chalcopyrite GeMgP₂ by r2SCAN-L => volume per atom 21.9 Å^3/atom
cubic LiOsSiTa in F4̄3m by WC => volume per atom 13.8 Å^3/atom
monoclinic CdI₄LiNa in P2/m by r2SCAN+D3(BJ)-ATM => volume per atom 33.2 Å^3/atom
tetragonal Co₄NiSc₅ in P4/mmm by DFT (r2SCAN) => volume per atom 15.5 Å^3/atom
trigonal PtTe₂ in P3̄m1 by rVV10 => volume per atom 26.6 Å^3/atom [lab value: volume 24.43 Å³/atom (diffraction)]
orthorhombic CuIr₄Ta₃ in Pmmm by DFT (r2SCAN) => volume per atom 15.2 Å^3/atom
tetragonal Ba₃O₇Ti₂ in I4/mmm by DFT (r2SCAN) => volume per atom 14.3 Å^3/atom
CaVNiAs2 in I-4m2 by DFT (r2SCAN) => volume per atom 18.4 Å^3/atom
trigonal Li₂PbSb₂Sr in P3̄m1 by hybrid DFT (HSE06) => volume per atom 26.6 Å^3/atom
trigonal Ga₂InP₃ in P3m1, +1.6% biaxial strain in the (0001) plane by DFT (r2SCAN) => volume per atom 22.6 Å^3/atom
tetragonal CoP₂RhY in I4̄m2 by hybrid DFT (HSE06) (remark: not the ground state) => volume per atom 14.9 Å^3/atom
monoclinic ordered Al₁.₅In₀.₅S₂Se in Cm by DFT (r2SCAN) => volume per atom 26.2 Å^3/atom
monoclinic ordered In₀.₂₅Al₀.₇₅As₀.₂₅Sb₀.₇₅ in Pm by SCAN0 => volume per atom 28.4 Å^3/atom
orthorhombic MgSeTe₂Zn₂ in Imm2 by PET-OMat-S (machine-learned potential) => volume per atom 28.9 Å^3/atom
CeCuGe in P63/mmc by hybrid DFT (HSE06) => volume per atom 21.5 Å^3/atom [lab value: volume 21.28 Å³/atom (diffraction)]
Sr2Zn4AlGaGe2 in Amm2 by PET-OMAD-S (machine-learned potential) => volume per atom 19.7 Å^3/atom
monoclinic AsRbS₂ in Cc, +1% biaxial strain in the (010) plane by DFT (r2SCAN) => volume per atom 32.7 Å^3/atom
monoclinic B₂BaCdO₆Sr in Cm by DFT-LDA => volume per atom 12.4 Å^3/atom
monoclinic GeMg₂Rh₂ in C2/m by hybrid DFT (HSE06) => volume per atom 16.7 Å^3/atom
trigonal Ca₂Ga₂Se₅ in P3̄m1 by PET-MAD-S 1.6+D3(BJ) (machine-learned potential) => volume per atom 25.8 Å^3/atom
monoclinic ordered YAgTe₀.₅Se₁.₅ in Cm by DFT (PBEsol) => volume per atom 24.6 Å^3/atom
YAgO2 in P63/mmc, at 8 GPa by CHGNet 0.3.0 (machine-learned potential) => volume per atom 15.9 Å^3/atom
trigonal MgS₃Zn₂ in P3m1 by DFT (r2SCAN) => volume per atom 20.5 Å^3/atom
Ti2V3Mn in R-3m by DFT (r2SCAN) => volume per atom 14.1 Å^3/atom